Computed values

compound & space group & case & method & remark & result & observed \\
\hline
2H-ZnS & - & (11$\bar{2}$0) facet, 7.6 Å film & HSE06@PBE & - & electron affinity (EA) 3.09 eV & ZnS (cubic, F-43m): electron affinity 3.9 eV (298 K) \\
Sn$_3$Ge$_6$Se$_2$S$_4$Te$_3$ & Cm & - & LDA & - & effective mass of electrons 0.21 mₑ & - \\
ordered TiSi$_{0.5}$Ge$_{0.5}$ & P$\bar{6}$m2 & neutral carbon interstitial, 36-atom cell, from the pure elements & TPSS & doubtful: it includes the strain energy of another functional's geometry & energy of formation -0.13 eV & - \\
CdZn$_5$ & P$\bar{6}$m2 & neutral missing cadmium atom, 24-atom cell, Cd-rich & PET-OMAD-S (machine-learned potential) & - & energy of formation 0.00 eV & - \\
ZrNiGeSi & Pm & - & r2SCAN & - & density of states within about 0.4 eV of the Fermi energy 0.488 states/eV per atom & - \\
C & R$\bar{3}$m & two-dimensional structure, 4 layers & r2SCAN+rVV10 & - & cleavage energy E$_{cl}$ 0.38 J/m^2 & - \\
In4GaP3Sb2 & R3m & - & PET-MAD-S 1.6 (machine-learned potential) & - & lowest q = 0 optical phonon frequency ν$_{opt}$ (minus sign if imaginary) 30.04 cm-1 & - \\
delta-Ni$_2$Al$_3$ & P$\bar{3}$m1 & (10$\bar{1}$0) facet, 10.5 Å film & PET-OMat-S (machine-learned potential) & - & surface energy per unit area 2.18 J/m^2 & - \\
MgHf$_2$N$_3$I & P4/mmm & neutral missing nitrogen atom (6-fold site), 28-atom cell & PBEsol & - & density of states within about 0.4 eV of the Fermi energy 0.230 states/eV per atom & - \\
D023 ZrAl$_3$ & - & (100) facet, 10.0 Å film & r2SCAN+D3(BJ) & - & density of states within about 0.2 eV of the Fermi energy 0.384 states/eV per atom & - \\
η2-AlCu & C2/m & - & PET-OMAD-S (machine-learned potential) & - & volume 13.6 Å³/atom & volume 14.03 Å³/atom (diffraction) \\
Ta$_2$W$_2$Se$_7$Te & P1 & - & r2SCAN+D3(BJ) & - & density of states within about 0.4 eV of the Fermi energy 0.444 states/eV per atom & - \\
ZrCoBi & F-43m & - & PBE & - & a 6.224 Å & a = 6.174 Å (polycrystal, X-ray diffraction) \\
CsVAs$_2$Te$_7$ & C2 & (100) facet, 10.6 Å film & PBE & - & average nearest-neighbour interatomic distance 2.710 Å; slab thickness d between the centres of the outermost atoms 8.904 Å; minimum distance between any two atoms 2.505 Å & - \\
AuZnP$_3$ & C2/m & aluminum-on-zinc substitution, 25% Al & PBE & - & density of states within about 0.4 eV of the Fermi energy 0.264 states/eV per atom & - \\
B2 RuTi & Pm$\bar{3}$m & (110) facet, 12.9 Å film & PET-OMAD-S (machine-learned potential) & - & surface energy per unit area 2.61 J/m^2 & - \\
ordered Cd$_{0.5}$Mg$_{0.5}$O & R$\bar{3}$m & (10$\bar{1}$0) facet, 4.5 Å film & r2SCAN & - & surface energy per unit area 1.70 J/m^2 & - \\
antifluorite K$_2$Se & Fm$\bar{3}$m & - & PET-OMat-S (machine-learned potential) & - & volume 38.9 Å³/atom & volume 37.69 Å³/atom (diffraction) \\
InGaS2 & P-3m1 & sheet, 2 layers & r2SCAN+rVV10 & - & directionally averaged hole effective mass (harmonic mean) 6.386 mₑ & - \\
ordered Hf$_{0.5}$Ti$_{0.5}$Se$_2$ & Pc & nitrogen-on-selenium substitution (site 3 of 4), 1 in 16 & PBEsol & - & energy of substitution 1.02 eV & - \\
Al$_2$NP & P3m1 & silicon-on-aluminum substitution (4-fold site), under -2% of biaxial strain in the (0001) plane (on the ordered crystal's own axes), 1 in 18 & PBEsol & - & a 3.390 Å; c lattice constant 5.822 Å; mean nearest-neighbor distance d$_{NN}$ of the dopant site 1.804 Å; relative change in volume per atom 0.040 % & - \\
Mg3Zn4O7 & R3m & neutral Mg-on-Zn antisite (site 4 of 4), 42-atom cell, from the pure elements & vdW-DF-cx & doubtful: it includes the strain energy of another functional's geometry & energy of formation -2.34 eV & - \\
ordered In$_{0.5}$Sc$_{0.5}$N & Cm & - & PBEsol & - & a 12.46 Å; lattice parameter b 3.539 Å; c lattice constant 8.220 Å & - \\
TiW & Cmmm & (100) facet, 4.7 Å film & PBE & doubtful: it includes the strain energy of another functional's geometry & surface energy per unit area 2.65 J/m^2 & - \\